DFT results

| Formula | Space group | Case | experimental value | Theory | Remark | Result |
|---|---|---|---|---|---|---|
| rocksalt ScN | - | -2.25% biaxial strain in the (001) plane, other dimensions held | ScN (Fm-3m): highest zone-centre phonon = 340.7 cm⁻¹ (film, spectroscopic ellipsometry) | PET-MAD-S 1.6 (machine-learned potential) | without LO-TO splitting | top optical phonon 431 cm⁻¹ |
| YIn2N3 | P-3m1 | on the lattice of YSc2N3 | - | PET-MAD-S 1.6 (machine-learned potential) | - | elastic constant C44 104.0 GPa; Poisson's ratio (Hill average) 0.284; longitudinal speed of sound in a polycrystal 6.997 km/s; transverse speed of sound in a polycrystal 3.842 km/s; elastic Debye temperature 551.0 K |
| Sn4PtSe10 | P-3m1 | +1% uniaxial strain along [11-20] | - | r2SCAN+rVV10 | - | energy relative to the unstrained cell 0.824 meV/atom; uniaxial stress, positive in tension 0.993 GPa |
| rocksalt ScP | - | at 8 GPa | ScP (Fm-3m) at ambient pressure: band gap = 1.1 eV (p to d gap) | PBEsol | - | calculated band gap 0.00 eV |
| Co7Pd3 | P3m1 | - | - | PET-OMat-S (machine-learned potential) | without LO-TO splitting | top optical phonon 287 cm⁻¹ |
| TiO2 | Pnma | - | TiO2 (P42/mnm): volume = 10.38 Å³/atom (diffraction) | Buckingham (force field) | - | volume 17.1 Å³ per atom |
| CaSc2SnO6 | No. 148 | - | - | SevenNet-l3i5 (machine-learned potential) | - | elastic constant C44 53.43 GPa; Poisson's ratio (Hill average) 0.273; longitudinal speed of sound in a polycrystal 7.031 km/s; transverse speed of sound in a polycrystal 3.931 km/s; elastic Debye temperature 546.0 K |
| WMo2Si6 | No. 21 | +2% biaxial strain in the (010) plane | - | PET-OMat-S (machine-learned potential) | - | energy relative to the unstrained cell 14.38 meV/atom; mean in-plane stress, positive in tension 8.312 GPa |
| ordered Ga0.5Al0.5Sb | No. 160 | +2.4% biaxial strain in the (0001) plane | - | PBEsol | - | volume 30.0 Å³ per atom |
| MoO3 | - | two-dimensional crystal, +0.5% biaxial strain in its plane | - | HSE06@PBE | - | electron affinity 6.30 eV |
| B2 CsF | - | - | CsF (Fm-3m): density = 4.64 g/cm³ (single crystal) | PBEsol | - | density 5.494 g/cm³; mean distance to the nearest neighbour 3.101 Å; lattice constant a 3.581 Å; mean distance from the Cs site to its 8 nearest neighbours 3.101 Å |
| V2Nb3CN4 | No. 71 | - | - | PBEsol | - | volume 9.8 Å³ per atom |